- ScZr3N4 [Pm-3m, #221]: DFT (PBEsol) logarithmically averaged phonon energy ħω_log 36.6 meV, London magnetic penetration depth of the defect-free crystal 31 nm, intrinsic coherence length ξ0 287 nm, Fermi-surface variation of the superconducting energy gap Δ 54 %, λ⟨ω²⟩ 1015 meV²
- AlVO4 [P2/c, #13]: r2SCAN+rVV10 volume 9 Å³/atom
- K2O2 [Cmce]: r2SCAN+rVV10 static relative permittivity 5
- HfW3O8 [P3m1, #156]: hybrid DFT (HSE06) computed VBM–CBM gap 1.9 eV
- Rb4CdSbCl3 [Pmn2_1, #31]: a calculation of effective masses (r2SCAN on HSE06's structure, without spin-orbit coupling) (remark: or more) hole effective mass in the heaviest direction 50 m0
- TaO(AsO4) [Pnma, #62]: DFT (r2SCAN) ΔHf -2.2 eV/atom
- As2S3 [P2_1, #4]: r2SCAN+rVV10 ρ 3.27 g/cm³, cohesive energy Ec 3.23 eV/atom; vs observed: As2S3 (phase not stated): density 3.46 g/cm³, cohesive energy 3.32 eV per atom (heats of formation)
- SnSe [Cmc2_1, #36]: r2SCAN+rVV10 volume 27 Å³/atom; vs observed: SnSe (Fm-3m): volume 27.27 Å³/atom (diffraction)
- MoO3 [I4mm, #107]: r2SCAN+D4 ΔHf -2.0 eV/atom; vs observed: MoO3 (Pnma): formation enthalpy -757.38 kJ/mol
- Tl4ZnCl6 [R-3c, #167]: r2SCAN+rVV10 volume 28 Å³/atom
- Mg2Zn2Mo5N9 [P3m1, #156]: DFT (r2SCAN) net magnetization 0.0 μ_B/atom
- Li2SnGe [I4/mmm, #139]: DFT (r2SCAN) intrinsic resistivity at 300 K 10 μΩ-cm
- Hg2O2·H2O [P2_1, #4], element: O: DFT (r2SCAN) mean screening shift of the O 1s core level 1.56 eV
- LaBe2N2 [I41/amd]: DFT (r2SCAN) volume 13 Å³/atom
- KGeP [P6_3mc, #186]: r2SCAN+rVV10 net magnetization 0.0 μ_B/atom
- LuVOs [Imma, #74]: DFT (r2SCAN) net magnetization 0.0 μ_B/atom
- Ca3Ir4Ga4 [I-43m]: DFT (r2SCAN) intrinsic resistivity at 300 K 79 μΩ-cm
- K2AgNbO4 [Amm2, #38]: DFT (r2SCAN) (remark: without LO-TO splitting) highest Γ-point phonon frequency 769 cm⁻¹
- cubic perovskite TlMnCl3 [Pm-3m]: r2SCAN+U+rVV10 ΔHf -1.5 eV/atom
- Ta3Te4 [P63/m]: r2SCAN+rVV10 highest plasma frequency ωp in any direction 3.20 eV, plasma frequency anisotropy ωp,max/ωp,mid 5.1
- SrLaNb2O6 [Fm-3m]: DFT (r2SCAN) vF (rms) 5.56 10⁵ m/s
- LiCd2BrCl4 [R3m, #160]: HSE06+D3, of the electrons alone, at long wavelengths refractive index (RI) 1.783, double refraction 0.129
- Pb2HgBr6 [P-1, #2]: DFT (r2SCAN) electron effective mass in the lightest direction 0.70 m0, maximum directional electron effective mass 2.29 m0, m*_DOS,e 0.98 m0, interband spacing to the next-higher band at the electron band edge 1.11 eV, minimum energy separation to the next conduction band for states near the CBM 0.72 eV, hole effective mass in the lightest direction 0.90 m0
- YBO3 [C2/c], temperature: 300, grain: 20: Boltzmann equation in PET-MAD, on a structure that the potential relaxed and DFT didn't average lattice thermal conductivity at 300 K from the Boltzmann transport equation with a machine-learned potential 6.12 W m⁻¹ K⁻¹, BTE-calculated κ_latt in the direction of easiest heat flow at 300 K (ML interatomic potential) 6.61 W m⁻¹ K⁻¹, phonon thermal conductivity κph in the direction where it is lowest, from the Boltzmann equation with an ML potential at 300 K 5.77 W m⁻¹ K⁻¹, max-to-min anisotropy ratio of the phonon thermal conductivity at 300 K from BTE calculations with a machine-learned force field 1.15, direction-averaged LTC in the isotopically pure limit at 300 K (MLP-based phonon BTE) 6.13 W m⁻¹ K⁻¹, mean frequency-normalised phonon linewidth at 300 K from MLIP-based Boltzmann transport 1.7 %